Calculated properties

crystal; symmetry; system; measured; functional; remark; result
monoclinic Ga3ScO6; #8; -; -; GGA-PBE; doubtful: it includes the strain energy of another functional's geometry; formation energy from the elements -2.19 eV per atom
monoclinic GaCuSSe; #9; biaxial ε∥ = +2.4%, (100) plane; -; GGA-PBE; -; "unit-cell edge length a 7.821 Å; cell parameter along the b axis 8.026 Å; c 6.884 Å; crystallographic density Dx 4.662 g/cc; avg. NN distance rNN 2.372 Å; shortest Se nearest-neighbour distance 2.462 Å"
orthorhombic Ti3NbSi4; #47; biaxial ε∥ = -1.5%, (100) plane; -; LDA; -; "D(E) averaged from about 0.2 eV below to about 0.2 eV above EF 0.595 states/eV per atom; strain energy per atom 4.182 meV atom⁻¹; average in-plane normal stress (+ tensile, − compressive) -3.139 GPa"
In3GaN3As; Amm2; -; -; PET-OMAD-S (machine-learned potential); -; formation energy from the elements -0.02 eV per atom
monoclinic GaIn3Se4; #8; uniaxially strained by +2.4% along [010]; -; PET-OMat-S+D3(BJ) (machine-learned potential); -; average volume per atom 28.4 Å³/atom
cubic AlFe2Mo; #225; -; -; GGA-PBEsol; -; "crystallographic density Dx 8.065 g/cc; avg. NN distance rNN 2.503 Å; unit-cell edge length a 5.781 Å; average Mo-site bond length (8 nearest neighbors) 2.503 Å"
In3Ga2AlP6; Cm; -1% uniaxial strain along [100]; -; GFN1-xTB (tight binding); -; average volume per atom 23.8 Å³/atom
HfSSe; -; sheet, +2.25% biaxial strain in its plane; -; rSCAN; doubtful; electron affinity χ 4.86 eV
tetragonal TiZrN2; #123; -; -; optB88-vdW; -; average volume per atom 11.0 Å³/atom
monoclinic Bi2Ba2O2Se3; #12; uniaxially strained by -0.75% along [010]; -; GGA-PBE; -; harmonic mean of the directional hole effective masses 0.523 m_e
monoclinic Co4GeSi3; #4; pressurized to 7.5 GPa; -; GGA-PBEsol; -; D(E) averaged from about 0.4 eV below to about 0.4 eV above EF 0.363 states/eV per atom
rhombohedral BeAu; #166; -; -; PET-MAD-S 1.6 (machine-learned potential); doubtful: it relaxed to a cell whose proportions differ from the given one's by over 8%; energy relative to the P213 phase 228.9 meV atom⁻¹
monoclinic Sn3S2Se4; #8; -; -; PET-OMat-S+D3(BJ) (machine-learned potential); -; formation energy from the elements -0.43 eV per atom
TiTaNbN3; P3m1; -; -; r²SCAN; -; "unit-cell edge length a 3.054 Å; c 7.672 Å; crystallographic density Dx 9.747 g/cc; avg. NN distance rNN 2.157 Å"
rhombohedral TaAg2SbO6; #148; under +3.6% shear between [1-100] and [0001]; -; GGA-PBE; doubtful; harmonic mean of the directional hole effective masses 2.872 m_e
tetragonal InScN2; #123; -; -; GGA-PBE; without LO-TO splitting; maximum zone-center phonon frequency (no LO-TO splitting) 494 1/cm
CuBiNb2O6; Pmm2; -; -; MACE-MPA-0 (machine-learned potential); without LO-TO splitting; maximum zone-center phonon frequency (no LO-TO splitting) 612 1/cm
CaWO4; I41/a; -2% biaxial strain in the (001) plane; "unstrained CaWO4 (I41/a): density 6.12 g/cm³ (293 K); unstrained CaWO4 (scheelite, I41/a): a = 5.242, c = 11.372 Å (298 K, X-ray diffraction)"; GGA-PBE; -; "unit-cell edge length a 5.190 Å; c 11.68 Å; crystallographic density Dx 6.081 g/cc; avg. NN distance rNN 1.902 Å; shortest O nearest-neighbour distance 1.796 Å; longest center-to-vertex distance in the O coordination polyhedron 1.796 Å"
hexagonal trisodium antimonide; -; -; volume 29.48 Å³/atom (diffraction); r²SCAN; -; average volume per atom 29.1 Å³/atom
rhombohedral Al2AsBi; #160; -; -; GGA-PBEsol; -; average volume per atom 27.1 Å³/atom
cubic KCsTeCl6; #216; biaxial ε∥ = +4.5%, (111) plane; -; GGA-PBE; -; average volume per atom 34.8 Å³/atom
molybdenum(IV) selenide (MoSe2); -; two-dimensional structure, +1% in-plane biaxial strain; -; GGA-PBEsol; -; electron affinity χ 3.94 eV
rhombohedral CSi7; #160; -; -; GFN1-xTB (tight binding); doubtful: the gap is so narrow that the bands may be crossed or inverted; calculated direct band gap 0.097 eV
cubic Zn3Mo; #221; -; -; GGA-PBE; -; lowest optical phonon frequency at Γ (imaginary shown as negative) 159.4 1/cm